{"compound": "BaMnWO6", "space_group": "No. 149", "method": "CHGNet 0.3.0 (machine-learned potential)", "elastic constant C44 [GPa]": 25.79, "Poisson's ratio (Hill average)": 0.331, "longitudinal speed of sound in a polycrystal [km/s]": 4.397, "transverse speed of sound in a polycrystal [km/s]": 2.211, "elastic Debye temperature [K]": 298.5}
{"compound": "Cu3Sn", "space_group": "No. 139", "method": "optB88-vdW", "density of states within about 0.2 eV of the Fermi level [states/eV per atom]": 0.271, "mean Fermi velocity [10⁵ m/s]": 9.269}
{"compound": "Ru2NiPtO8", "space_group": "No. 71", "method": "PBEsol", "remark": "without LO-TO splitting", "highest zone-center phonon frequency [cm-1]": 738}
{"compound": "MnIn2", "space_group": "No. 123", "method": "LDA", "lowest optical phonon at the zone centre (negative if imaginary) [cm⁻¹]": 88.50}
{"compound": "Rb2SeI6", "space_group": "Fm-3m", "method": "HSEsol", "calculated band gap [eV]": 1.53}
{"compound": "Ba2ScTiO6", "space_group": "No. 225", "method": "PBEsol", "volume [Å³/atom]": 13.4}
{"compound": "kotulskite (palladium monotelluride)", "space_group": "No. 194", "method": "rMS-RPBEl", "density of states within about 0.2 eV of the Fermi level [states/eV per atom]": 0.503, "mean Fermi velocity [10⁵ m/s]": 6.006, "Drude plasma energy (mean over directions) [eV]": 5.980, "Drude plasma energy (in the basal plane) [eV]": 5.456, "Drude plasma energy (along c) [eV]": 6.910, "resistivity times mean free path, ρλ (mean over directions) [10⁻¹⁶ Ω m²]": 9.392}
{"compound": "Ta4Ga2CN", "space_group": "No. 164", "system": "lattice fixed to that of Ta4Al2CN", "method": "PBEsol", "phonon-limited resistivity at 300 K [μΩ cm]": 23.9}
{"compound": "BiAsSeTe2", "space_group": "No. 166", "method": "r2SCAN+rVV10", "remark": "without LO-TO splitting", "highest zone-center phonon frequency [cm-1]": 201}
{"compound": "PdCu2Ag", "space_group": "No. 123", "method": "HSE06", "remark": "doubtful", "mean Fermi velocity [10⁵ m/s]": 12.16}
{"compound": "Sn2S2SeTe", "space_group": "No. 156", "system": "under uniaxial strain of -0.5% in the [1-100] direction", "method": "rVV10", "remark": "without LO-TO splitting", "highest zone-center phonon frequency [cm-1]": 284}
{"compound": "antifluorite magnesium methanide", "system": "(001) biaxial strain, ε_∥ = +3%, ε_⊥ = 0", "method": "PBEsol", "energy relative to the unstrained cell [meV/atom]": 18.51, "mean in-plane stress, positive in tension [GPa]": 7.503}
{"compound": "Na2HgSnCl6", "space_group": "No. 146", "method": "HSE06", "remark": "without LO-TO splitting", "highest zone-center phonon frequency [cm-1]": 237}
{"compound": "MoCo2B4", "space_group": "No. 71", "method": "PBEsol+DMFT", "largest lasting moment of a d shell in the paramagnet [μB]": 0.111, "largest instantaneous moment of a d shell [μB]": 1.705, "mass enhancement of the quasiparticles": 1.245}
{"compound": "NiAs-type IrSn", "space_group": "No. 194", "method": "PET-OMAD-S (machine-learned potential)", "volume [Å³/atom]": 19.2, "experiment": "volume 19.05 Å³/atom (diffraction)"}
{"compound": "magnesium germanium nitride", "space_group": "No. 166", "system": "under uniaxial strain of -1% in the [11-20] direction", "method": "HSE06@PBE", "calculated smallest direct gap [eV]": 4.156, "experiment": "MgGeN2 (Pna21): band gap 4.28 eV (film, optical transmittance)"}
{"compound": "HfMoS3Te", "space_group": "P3m1", "method": "LDA", "density of states within about 0.2 eV of the Fermi level [states/eV per atom]": 0.612}
{"compound": "Cd3Zn3S5Te", "space_group": "P3m1", "method": "SevenNet-0 (machine-learned potential)", "formation energy [eV/atom]": -0.63}
{"compound": "IrCu4Al3", "space_group": "P3m1", "method": "MACE-MPA-0 (machine-learned potential)", "shear modulus (Hill average) [GPa]": 46.84, "Young's modulus (Hill average) [GPa]": 125.2, "elastic constant C11 [GPa]": 190.8, "elastic constant C12 [GPa]": 100.8, "elastic constant C13 [GPa]": 87.98, "elastic constant C33 [GPa]": 216.3}
{"compound": "Ag2ZnPbTe4", "space_group": "No. 121", "system": "under 2 GPa pressure", "method": "PBEsol", "density of states within about 0.2 eV of the Fermi level [states/eV per atom]": 0.322}
{"compound": "CdHgZnSe3", "space_group": "No. 44", "method": "Stillinger-Weber (force field)", "shear modulus (Hill average) [GPa]": 25.10, "Young's modulus (Hill average) [GPa]": 65.62, "Poisson's ratio (Hill average)": 0.307, "longitudinal speed of sound in a polycrystal [km/s]": 3.715, "transverse speed of sound in a polycrystal [km/s]": 1.961, "elastic Debye temperature [K]": 220.1}
{"compound": "TiNiPd2", "space_group": "No. 123", "system": "under 6 GPa pressure", "method": "PET-OMat-S (machine-learned potential)", "volume [Å³/atom]": 13.6}
{"compound": "TiW2Sb", "space_group": "P42/mmc", "method": "r2SCAN", "formation energy [eV/atom]": 0.04}
{"compound": "CaCdLaAg", "space_group": "No. 99", "method": "r2SCAN", "volume [Å³/atom]": 27.7}
{"compound": "MgZnO2", "space_group": "No. 59", "method": "r2SCAN+D4", "calculated band gap [eV]": 3.14, "experiment": "Mg0.5Zn0.5O (alloy): band gap 4.5 eV (film, metastable solid solution)"}
{"compound": "HgCd4SeTe4", "space_group": "R3m", "system": "+1.5% biaxial strain in the (0001) plane, other dimensions held", "method": "Stillinger-Weber (force field)", "remark": "without LO-TO splitting", "highest zone-center phonon frequency [cm-1]": 227}
{"compound": "ZnTl2Cl2", "space_group": "No. 139", "method": "HSE06", "calculated smallest direct gap [eV]": 3.035}
{"compound": "BeCd3Se2Te2", "space_group": "No. 35", "method": "TPSSh", "calculated band gap [eV]": 1.65}
{"compound": "TiTa2B4", "space_group": "No. 71", "method": "HSEsol", "volume [Å³/atom]": 9.9}
{"compound": "Mg2SnGeP4", "space_group": "I-4", "method": "PBEsol", "longitudinal speed of sound in a polycrystal [km/s]": 5.624, "transverse speed of sound in a polycrystal [km/s]": 2.951, "elastic Debye temperature [K]": 343.8}
{"compound": "Ta2Pd3Ag", "space_group": "No. 99", "method": "HSE06", "remark": "doubtful: it includes the strain energy of another functional's geometry", "formation energy [eV/atom]": -0.32}
{"compound": "BaPd2Sn2", "space_group": "No. 12", "system": "+2.4% axial strain along [100] at fixed cross-section", "method": "r2SCAN+SOC", "calculated band gap [eV]": 0.00}